Calculated properties

| compound | space group | system | functional | remark | result | measured |
|---|---|---|---|---|---|---|
| AlPS4 | I-4 | - | optB86b-vdW | - | ΔH_f -0.61 eV/atom | - |
| KBi2InO6 | R3 | - | r²SCAN | without LO-TO splitting | highest optical phonon frequency at Γ 647 cm-1 | - |
| TiFeOsSi | P3m1 | temperature: 300 | PET-OMat | - | lattice thermal conductivity (LTC) along the highest-LTC direction, MLFF-based BTE, 300 K 14.93 W/m·K; Boltzmann-transport lattice thermal conductivity κ_l along the poorest-conducting direction at 300 K from a machine-learned force field 9.04 W/m·K; ratio of maximum to minimum directional lattice thermal conductivity at 300 K from the Boltzmann transport equation with a machine learning interatomic potential 1.65; direction-averaged LTC in the isotopically pure limit at 300 K (MLP-based phonon BTE) 13.38 W/m·K; MLIP-BTE average phonon linewidth normalized by frequency at 300 K 0.4 %; phonon mean free path at which the normalized cumulative κ_L reaches 0.5 (BTE with an MLFF, T = 300 K) 30.8 nm | - |
| Ti2AsSe | P-6m2 | - | PBEsol with the coupling to phonons | - | Sommerfeld coefficient 9.40 mJ/(mol K²) | - |
| KAg5Se | P-3 | - | r2SCAN+rVV10 | - | density 6.89 g/cc; decomposition energy (negative if stable) 186 meV atom⁻¹; crystal binding energy relative to isolated atoms 2.94 eV/atom; Fermi-level density of states 0.17 per eV per atom | - |
| ScHfN2 | Fd-3m | - | r2SCAN, from the optical spectrum | - | plasma frequency of the Drude term 6.56 eV | - |
| NaSnP | P63mc | - | rev-vdW-DF2 | - | calculated band-gap energy 0.53 eV | band gap 0.95 eV (powder, diffuse reflectance) |
| K5Na5Ga2O8 | P21 | - | r²SCAN | - | volume per atom 16.0 Å³/atom | - |
| CsPtBr3 | C2/m | - | r2SCAN+rVV10 | - | total magnetic moment per atom 0.00 μ_B/atom | - |
| Na3Cu3P2 | R-3m | - | an optimally tuned hybrid with spin-orbit coupling | - | calculated band-gap energy 0.94 eV | - |
| Zr3InH | Pm-3m | - | PBEsol | - | logarithmically averaged phonon energy ħω_log 15.9 meV; London magnetic penetration depth of the defect-free crystal 64 nm; clean-limit coherence length 109 nm; relative spread of the superconducting gap Δ_k across the Fermi surface 25 %; λ × mean-squared phonon energy 316 meV² | - |
| ZrSe3 | P21/m | - | a calculation of effective masses (r2SCAN on HSE06+D3's structure, without spin-orbit coupling) | - | electron effective mass in the lightest direction 0.12 m_e; electron effective mass in the heaviest direction 6.61 m_e; DOS effective mass of electrons m_de 1.37 m_e; vertical energy gap from the conduction band edge to the next band up 0.45 eV; minimum interband spacing to the next-higher band over near-edge electron states 0.23 eV; absolute CBM offset between spin channels 0.00 eV | - |
| In3AsSe2S | Cm | - | HSE06+D3 | - | calculated band-gap energy 1.47 eV | - |
| Ba2LaN2Cl | P-3m1 | - | r2SCAN+rVV10 | - | density 5.58 g/cc; decomposition energy (negative if stable) 33 meV atom⁻¹; crystal binding energy relative to isolated atoms 4.87 eV/atom | - |
| ReB2-type WB2 | - | - | PBEsol | - | intrinsic (phonon-limited) resistivity along the easy transport direction at 300 K 6.02 micro-ohm cm; ratio of the resistivity along the least conductive direction to that along the most conductive 2.49; Ziman resistivity ρ_e-ph at T = 77 K 0.94 micro-ohm cm; phonon-limited temperature coefficient of resistivity α (300 K) 0.47 % per K; τ_Drude(300 K) 41.9 fs; unscreened plasma energy ħω_p calculated with the PBEsol functional 3.41 eV | - |
| BeB2 | Cmcm | - | r²SCAN | - | density 2.21 g/cc; decomposition energy (negative if stable) -41 meV atom⁻¹; crystal binding energy relative to isolated atoms 5.50 eV/atom; Fermi-level density of states 0.08 per eV per atom | BeB2 (phase not stated): density 2.42 g/cm³ (pycnometry) |
| Tc2O5F4 | P-1 | - | r2SCAN+rVV10 | - | volume per atom 12.9 Å³/atom | Tc2O5F4 (P21/c): volume 14.42 Å³/atom (133 K, diffraction) |
| SrHgSi | Imma | - | r2SCAN, from the Fermi surface | - | ⟨ħω_p⟩ 3.96 eV | - |
| CaGa2Br5Cl | P212121 | - | r²SCAN | - | total magnetic moment per atom 0.00 μ_B/atom | - |
| Sb2AsS2 | C2/m | - | optB86b-vdW | - | total magnetic moment per atom 0.00 μ_B/atom | - |
| CrIrSe4 | P2/m | - | r²SCAN | - | density 7.97 g/cc; decomposition energy (negative if stable) 87 meV atom⁻¹; crystal binding energy relative to isolated atoms 3.93 eV/atom; Fermi-level density of states 0.53 per eV per atom | - |
| TlGeBr3 | R3c | - | r²SCAN | - | calculated band-gap energy 1.95 eV | - |
| SrNb2O6 | P-31m | - | r²SCAN | - | volume per atom 14.4 Å³/atom | SrNb2O6 (P21/c): volume 13.18 Å³/atom (diffraction) |
| LiSr2AlSi2 | Ibam | - | r²SCAN | - | density 3.08 g/cc; crystal binding energy relative to isolated atoms 3.51 eV/atom; Fermi-level density of states 0.044 per eV per atom | - |